Computed values

formula; space group; case; theory; remark; result; experimental value
Pb3Fe2Tm12; #139; -; GGA-PBE; -; energy of formation -0.23 eV/atom; -
Ga3NPAs; #156; cell parameters taken from Al3NPAs; GGA-PBE; -; calculated band gap 0.00 eV; -
Cr3NiBi4; P-3m1; -; r²SCAN; -; volume 22.6 Å³/atom; -
Nb3Sn; P63/mmc; -; SevenNet-0 (machine-learned potential); -; volume 19.2 Å³/atom; Nb3Sn (Pm-3n): volume = 18.49 Å³/atom (diffraction)
cubic K3Sb; -; pressurized to 2 GPa; DFT-LDA; -; lowest optical phonon at the zone centre (negative if imaginary) 81.35 cm⁻¹; -
In3O4; #227; -; r2SCAN+rVV10; -; calculated band gap 0.00 eV; -
MgScSe2I; P2/m; -; B3LYP; -; calculated band gap 2.37 eV; -
Al4P2AsSb; Pmm2; -1% uniaxial strain along [010]; GFN1-xTB (tight binding); -; volume 22.1 Å³/atom; -
Al3NiCoIr; #156; -; MACE-MPA-0 (machine-learned potential); -; lowest optical phonon at the zone centre (negative if imaginary) 139.2 cm⁻¹; -
SnTiBa2O6; #123; -; DFT-LDA; -; mean electron mass 0.27 m_e; -
GaAuCl4; #12; -; RPBE; -; mean electron mass 0.48 m_e; -
ScAlN2; Pna21; -2.25% biaxial strain in the (100) plane, other dimensions held; GGA-PBEsol; -; "lowest optical phonon at the zone centre (negative if imaginary) 128.5 cm⁻¹; mean electronic relative permittivity 5.973; long-wavelength refractive index (mean over directions) 2.444"; -
GaYBa2S5; #36; -1.5% isotropic strain within the (010) plane; MACE-MPA-0+D3(BJ) (machine-learned potential); -; "energy relative to the unstrained cell 2.665 meV/atom; mean in-plane stress, positive in tension -1.046 GPa"; -
CoPtB2; #119; -; PET-OMat-S (machine-learned potential); -; energy of formation -0.07 eV/atom; -
Zr2Hf2S7Se; #8; -; GGA-PBEsol; doubtful: the gap is so narrow that the bands may be inverted; hole mass (harmonic mean over directions) 0.342 m_e; -
GaAl3PSbAs2; Amm2; +1.2% biaxial strain in the (001) plane; GGA-PBE; -; "lattice constant a 4.148 Å; lattice constant b 8.310 Å; lattice constant c 11.45 Å; density 3.815 g/cm³; mean distance to the nearest neighbour 2.475 Å; shortest distance from Al to its first shell of neighbours 2.430 Å"; -
Mo5W3N8; #164; under uniaxial strain of -2% in the [1-100] direction; r²SCAN; -; mean transverse strain 0.500 %; -
AlCoLa2O6; #123; -; GGA-PBEsol; -; "density of states within about 0.2 eV of the Fermi level 0.366 states/eV per atom; spin polarisation near the Fermi level -73.06 %"; -
NiFeO3; #148; (10-10) in-plane biaxial strain of +2%, no out-of-plane cell relaxation; GGA-PBE; -; "mean distance to the nearest neighbour 1.912 Å; shortest distance from Fe to its first shell of neighbours 1.891 Å; longest distance from Fe to its first shell of neighbours 1.949 Å"; -
ZnTiCSe; R3m; on the lattice of ZnTiCS; SevenNet-l3i5 (machine-learned potential); -; bulk modulus 62 GPa; -
NbTaS5; #31; -; SevenNet-l3i5 (machine-learned potential); doubtful: it relaxed to a cell whose proportions differ from the given one's by over 8%; energy of formation -0.71 eV/atom; -
SbB7P8; Imm2; -; PBE+D3(BJ); -; "density 2.822 g/cm³; mean distance to the nearest neighbour 1.904 Å; lattice constant a 3.331 Å; lattice constant b 27.09 Å; lattice constant c 5.806 Å; mean distance from the Sb site to its 3 nearest neighbours 2.250 Å"; -
Bi4SnTe7; #164; +1.2% isotropic strain within the (0001) plane; rev-vdW-DF2; -; "lattice constant a 4.492 Å; lattice constant c 23.81 Å; density 7.376 g/cm³; mean distance to the nearest neighbour 3.137 Å; shortest distance from Sn to its first shell of neighbours 3.184 Å; longest distance from Sn to its first shell of neighbours 3.184 Å"; unstrained Bi4SnTe7 (P-3m1): a = 4.399, c = 23.988 Å (300 K, powder XRD)
Al5C3N; #194; under uniaxial strain of -1% in the [0001] direction; GGA-PBEsol; -; "energy relative to the unstrained cell 1.101 meV/atom; uniaxial stress, positive in tension -3.145 GPa"; -